First-principles data

Task: estimate the PET-OMAD-S (machine-learned potential) result for LaN2 (space group Fm-3m).
Answer: atomic volume 16 Å³/atom

Q: What does SevenNet-0 (machine-learned potential) give for Al3CuNiIr (space group P4mm) (remark: doubtful: it relaxed to a cell whose proportions differ from the given one's by over 8%)?
A: The atomic volume is 13 Å³/atom.

Task: estimate the DFT (PBEsol) result for CuAgBiO3 (space group Pc).
Answer: atomic volume 14 Å³/atom

Q: What does DFT (r2SCAN) give for Mg2Zn2S3Se (space group Pmm2)?
A: The atomic volume is 22 Å³/atom.

Task: estimate the MEAM (force field) result for Mn (space group R-3m).
Answer: atomic volume 12 Å³/atom
When Mn (I-43m) is measured, the volume is 12.20 Å³/atom (diffraction).

Q: What does MACE-MPA-0+D3(BJ) (machine-learned potential) give for In2Al2Se3Te (space group Pm)?
A: The atomic volume is 29 Å³/atom.

Task: estimate the MACE-MPA-0 (machine-learned potential) result for SnMgSr (space group Pnma).
Answer: atomic volume 30 Å³/atom
As measured, it has a volume of 29.35 Å³/atom (diffraction).

Task: estimate the MACE-MPA-0 (machine-learned potential) result for NiCoWTi (space group Pmmm).
Answer: atomic volume 13 Å³/atom

Q: What does rVV10 give for BSeS (space group P-1)?
A: The atomic volume is 23 Å³/atom.

Q: What does DFT (r2SCAN) give for Co11Si5 (space group Pm-3m) (remark: doubtful)?
A: The atomic volume is 11 Å³/atom.

Q: What does DFT (r2SCAN) give for LaNi2Si2 (space group P4/nmm)?
A: The atomic volume is 16 Å³/atom.

Q: What does SevenNet-0 (machine-learned potential) give for RuBa2LiO6 (space group Fm-3m)?
A: The atomic volume is 14 Å³/atom.